Simulation summary

BiTl2P2S7 (space group C2/c) by RPBE (remark: it relaxed far from the starting structure) => formation energy from the elements -0.38 eV/atom
monoclinic KClO3 (space group P21/m) by BLYP => average volume per atom 19.8 Å^3/atom; vs measured: volume 17.05 Å³/atom (diffraction)
InKS2 (space group C2/c) by r2SCAN => a-axis length 11.077 angstrom, lattice parameter c 15.061 angstrom, lattice angle β 100.69 deg
Li2In2GeS6 (space group Cc) by vdW-DF-cx => calculated bandgap energy 1.95 eV; vs measured: band gap 3.45 eV
gurimite (barium orthovanadate) by SCAN (remark: without LO-TO splitting) => highest Γ-point phonon frequency 877 cm^-1
hcp Co (space group P63/mmc) by revPBE => average volume per atom 11.1 Å^3/atom; vs measured: volume 11.07 Å³/atom (diffraction)
BaV2O5(SeO3) (space group Pnma) by MS2 => average volume per atom 14.2 Å^3/atom; vs measured: volume 14.02 Å³/atom (296 K, diffraction)
alpha-Cd3P2 (space group P42/nmc) by r2SCAN+D3 => a-axis length 8.735 angstrom, lattice parameter c 12.253 angstrom; vs measured: a = 8.746, c = 12.28 Å (tetragonal)
AuCu3-type Pt3Y by revPBE => a-axis length 4.144 angstrom; vs measured: a = 4.075 Å (ordered Cu3Au type)
rock-salt SmS (space group Fm-3m), 4f electrons in the valence by RPBE => sound velocity, longitudinal 4.04 km s⁻¹, transverse sound speed cT 2.49 km s⁻¹, characteristic Debye temperature Θ 274 K; vs measured: longitudinal speed of sound 4171 m/s, or 4.171 km/s (NaCl type, polycrystal), transverse speed of sound 2533 m/s (NaCl type, polycrystal), Debye temperature 267 K (black, from elastic constants, calculated from measured sound velocities, sound velocity)
bismuthinite (bismuth sulfide) by vdW-DF2 (remark: without LO-TO splitting) => highest Γ-point phonon frequency 270 cm^-1
YbAgGe (space group P-62m) by rVV10 => c33 89.2 GPa, c44 44.7 GPa, c66 26.5 GPa; vs measured: C33 39.7 GPa (ZrNiAl type, single crystal, 4.2 K, ultrasonic phase comparison), C44 34.4 GPa (hexagonal, single crystal, 4.2 K, zero field, ultrasonic phase comparison), C66 25 GPa (ZrNiAl type, single crystal, 4.2 K, ultrasonic phase comparison)